Computed values

We ran HSE06 on SnC₂N₂S₂ (space group P-1, No. 2) and found that its calculated widest gap near the Fermi level is 3.178 eV and its calculated gap between filled and empty levels is 3.178 eV. Measurements on it find an optical gap of 3.37 eV (powder, diffuse reflectance). When H_O in gold oxychloride (space group R-3, No. 148) (1-in-12 replacement) is calculated with r2SCAN (remark: doubtful), the calculated widest gap near the Fermi level is 0.519 eV. When Bi_Zn in ZnN₆ (space group C2, No. 5) (1-in-6 replacement) is calculated with HSE06 (remark: doubtful), the calculated widest gap near the Fermi level is 1.832 eV. We ran M11 on a neutral O vacancy (site 2 of 3) in SnGe3O8 (space group C2/m) (36-atom cell) and found that its calculated widest gap near the Fermi level is 8.112 eV and its calculated gap between filled and empty levels is 8.112 eV.